[r2SCAN+rVV10] In5P2As3 (space group Imm2, orthorhombic), +1.5% biaxial strain in the (010) plane: computed electronic band gap = 0.22 eV; vs lab value: In5P2As3 (alloy, F-43m): band gap 0.79 eV (film, 77 K, photoluminescence)
[DFT (r2SCAN)] HfWN2 (space group P-6m2, hexagonal), +1.5% biaxial strain in the (0001) plane: computed electronic band gap = 0.00 eV
[DFT (PBEsol)] Pt2Pd2GeSi (space group Pmmm, orthorhombic): enthalpy of formation = -0.57 eV/atom
[DFT (PBEsol)] Sc3AlO6 (space group R3, rhombohedral): average electron effective mass = 2.33 mₑ
[DFT (PBE)] Hg2SeTe (space group P-4m2, tetragonal), -3% uniaxial strain along [001]: softest optical mode frequency at q = 0 (negative if unstable) = 18.26 cm⁻¹
[DFT (r2SCAN)] Sn2CTe6 (space group C222, orthorhombic), at 1 GPa: computed electronic band gap = 0.00 eV
[PET-OMat-S (machine-learned potential)] ZrTaSiGe (space group Pmm2, orthorhombic): mean atomic volume = 17.7 Å3/atom
[DFT (PBEsol)] CdSn3O4 (space group Pm-3m, cubic) (remark: doubtful): N(E) within ~0.2 eV of EF = 0.130 states/eV per atom
[PW91] CuAu-ordered Ga2AsP, -4.5% biaxial strain in the (001) plane, other dimensions held: average electron effective mass = 0.32 mₑ
[DFT (PBE)] Sn3GeSi2 (space group P3m1, trigonal): computed electronic band gap = 0.00 eV
[EAM (force field)] Pt3Ag5 (space group Pm, monoclinic): bulk modulus B0 = 135 GPa
[DFT (PBEsol)] hafnium(III) nitride (space group P6_3/mmc, hexagonal), +0.8% uniaxial strain along [0001]: N(E) within ~0.2 eV of EF = 0.278 states/eV per atom